Simulation summary

According to vdW-DF-C09, I2Br (C2) (+3% uniaxial deformation along [010], cell otherwise fixed) has a min. optical phonon freq. at Γ (imag. as negative) of 31.87 cm^-1.
At the r2SCAN meta-GGA level, rhombohedral GaLaO3 (R-3c) shows a min. optical phonon freq. at Γ (imag. as negative) of 35.90 cm^-1, an isotropic average of the lattice thermal conductivity tensor at 300 K of 3.530 W/m·K, a κ_lat ⊥ c at 300 K of 3.241 W/m·K, a lattice thermal conductivity in the c direction at 300 K of 4.107 W/m·K and a mean κ_lat of the monoisotopic crystal at T = 300 K of 3.537 W/m·K.
According to Stillinger-Weber (force field), Zn5HgS3Se3 (P3m1) has an atomic volume of 22.3 Å³/atom.
At the HSE06+BSE level, Zr3TiO8 (P-43m) (+0.8% biaxial strain in the (001) plane) shows a ground-state direct-exciton binding energy of 0.587 eV, an E_opt (first bright exciton) of 4.549 eV and an index of refraction at 589 nm (excitons included) of 2.362.
According to HSE06 hybrid DFT, GaCu2BTe2Se2 (C2) has a mass density of 5.839 g/cm3, an average nearest-neighbor distance ⟨d_NN⟩ of 2.283 angstrom, a length of lattice vector a of 8.061 angstrom, a b of 10.85 angstrom, a c of 5.647 angstrom and a β angle of the conventional unit cell of 134.4 deg.
At the TASK level, PdSiS3 (C2/m) shows a hole eff. mass (directional harmonic avg.) of 1.596 m₀.
At the r2SCAN meta-GGA level, Al5C3N (P6_3mc) (under biaxial strain of +2% in the (0001) plane) (remark: without LO-TO splitting) shows an ω_max(Γ) of 895 cm^-1. Measurements on unstrained Al5C3N (P63mc) find a highest zone-centre phonon of 855 cm⁻¹ (powder, Raman backscattering).
At the r2SCAN meta-GGA level, Cs3TaS2Se2 (Fmm2) (-2% biaxial strain in the (001) plane) shows an E(ε) − E(0) of 3.844 meV/atom and a mean in-plane normal stress in the tension-positive convention of -0.807 GPa.
At the DFT (PBEsol) level, Ga9NAs8 (P31m) shows an elastic constant C44 of 38.68 GPa, a polycrystalline Poisson's ratio ν (Hill average) of 0.257, a Vickers hardness (empirical model) of 6.554 GPa, a longitudinal wave speed c_L in a polycrystal of 4.948 km s⁻¹, a v_t (polycrystal) of 2.830 km s⁻¹ and an elastic Debye temperature θ_D of 338.6 K.
According to rVV10, YHBrI (P6_3mc) (+2% strain applied along the [0001] axis) has a calculated minimum direct band gap of 3.245 eV.
At the rev-vdW-DF2 level, In3MgBa2 (Cm) (1 GPa) shows a near-Fermi-level density of states (DOS, window half-width ≈ 0.2 eV) of 0.530 states/eV per atom.
According to r2SCAN meta-GGA, HfSiO4 (I41/amd) (-2% uniaxial strain along [110]) has a calculated energy band gap of 5.97 eV. Measurements on unstrained HfSiO4 (amorphous) find a band gap of 6.0 eV.
At the Stillinger-Weber (force field) level, CdZn3S3Se (R3m) (remark: without LO-TO splitting) shows an ω_max(Γ) of 454 cm^-1.
At the HSE06 hybrid DFT level, GeSi2 (I4_1/amd) shows a calculated minimum direct band gap of 1.069 eV.
According to MS-PBEl, AlAuS2 (R-3m) has an atomic volume of 19.6 Å³/atom.
At the PET-MAD-S 1.6+D3(BJ) (machine-learned potential) level, ordered Hg0.75Cd0.25Se0.25Te0.75 (Pmm2) shows an atomic volume of 33.3 Å³/atom.
According to r2SCAN meta-GGA, Sr2BaS3 (Immm) has an atomic volume of 31.1 Å³/atom.
According to DFT (PBEsol), ordered Ge1.5Si1.5C (R3m) has an atomic volume of 15.7 Å³/atom.
At the DFT-LDA level, Na2MoBr6 (R-3) shows a net spin moment of 0.22 Bohr magnetons per atom.
According to r2SCAN meta-GGA, Ag2RbFrTe2 (P-3m1) (3 GPa) (remark: without LO-TO splitting) has an ω_max(Γ) of 150 cm^-1.
According to PBEsol+DMFT, Ni2TiCa (P4/mmm) has a max. long-lived d moment (PM state) of 0.133 μ_B, a largest instantaneous d-shell magnetic moment of 1.649 μ_B and a quasiparticle mass renormalisation of 1.222.
At the HSE06 hybrid DFT level, AlAsO4 (Cmmm) shows an electron band mass of 0.33 m₀.
At the vdW-DF3-opt1 level, MgCu2SnTe3Se (Cm) shows an E_f of -0.31 eV/atom.
At the r2SCAN meta-GGA level, Zn3Hg3Se4Te2 (Cm) shows a calculated energy band gap of 0.30 eV.
At the r2SCAN meta-GGA level, HfSr2S4 (Pbam) shows an atomic volume of 25.0 Å³/atom.
According to r2SCAN meta-GGA, Hf4N (Pm-3m) (-0.75% strain applied along the [001] axis) has a near-Fermi-level density of states (DOS, window half-width ≈ 0.2 eV) of 0.840 states/eV per atom, an E(ε) − E(0) of 0.575 meV/atom and a σ (uniaxial, tension positive) of -1.298 GPa.
According to DFT (PBEsol), In2GeTe (I-42d) (remark: without LO-TO splitting) has an ω_max(Γ) of 238 cm^-1.
According to DFT (PBEsol), LaNaTe2 (R-3m) has a bulk modulus K of 29 GPa.
According to AM05, SnCu3 (P6_3/mmc) (shear strain of +1.5% between the [1-100] and [11-20] directions) (remark: doubtful) has a near-Fermi-level density of states (DOS, window half-width ≈ 0.2 eV) of 0.284 states/eV per atom.
According to r2SCAN meta-GGA, In3Ir2 (P-3m1) has a length of lattice vector a of 4.508 angstrom, a c of 5.521 angstrom, a mass density of 12.46 g/cm3 and an average nearest-neighbor distance ⟨d_NN⟩ of 2.726 angstrom.
According to HSE06 hybrid DFT, Pb5SrSe6 (C2/m) (1.5 GPa) has a calculated minimum direct band gap of 1.315 eV.
According to OFR2, Ta2NbSiC4 (P3m1) has an atomic volume of 13.2 Å³/atom.